First-principles data

When monoclinic Cd3TeO6 (tricadmium tellurate) (P21/c, no. 14) is calculated with r2SCAN, the position of the hole polaron level relative to the valence band edge is 1.14 eV and the self-trapping energy E_ST of a hole is 0.33 eV. We ran r2SCAN+rVV10 on the (001) surface of Ag2CdSiO4 (I-4) (remark: the crystal distorts in a learned potential) and found that its electron affinity E_ea calculated with a semilocal XC functional is 5.00 eV and its IE (semilocal DFT) is 5.21 eV. When monoclinic ZnBe2Te3 (Cc, no. 9) is calculated with r2SCAN, the orientationally averaged coefficient of linear thermal expansion α_L at 300 K from fully quasiharmonic r²SCAN calculations is 9.1 ×10⁻⁶ K⁻¹ and the degree of cancellation of the positive thermal expansivity contribution by negative-γ phonon modes at T = 300 K (r2SCAN meta-GGA) is 2 %. We ran r2SCAN on the rhombohedral InGeO2 (01-15) surface (R-3m, no. 166) and found that its workfunction is 4.94 eV. When a sodium interstitial (Na_i) in monoclinic MgAl6O10 (Cm, no. 8) is calculated with r2SCAN, the volume change on inserting one Na atom is 13.4 Å^3 and the change in total magnetization of the cell upon insertion of one Na atom is 0.00 μB. When orthorhombic TaRhTe4 (Pmn21, no. 31) is calculated with r2SCAN+D4, the D_calc is 8.19 g/cc, the energy relative to competing phases is -19 meV per atom and the total density of states (TDOS) at E_F is 0.13 per eV per atom. We ran r2SCAN on epsilon-AuSn2 and found that its modulus of rigidity (G) is 25 GPa and its Young's modulus of elasticity is 67 GPa. In the lab, it shows a Young's modulus of 103 GPa (nanoindentation). When the (11-20) surface plane of rhombohedral MgCN2 (magnesium carbodiimide) (R-3m, no. 166) (slab: large) is calculated with the study of adsorption in HSE06+D4 (starting from r2SCAN's structures), the H adsorption energy (HSE06+D4) is 1.49 eV.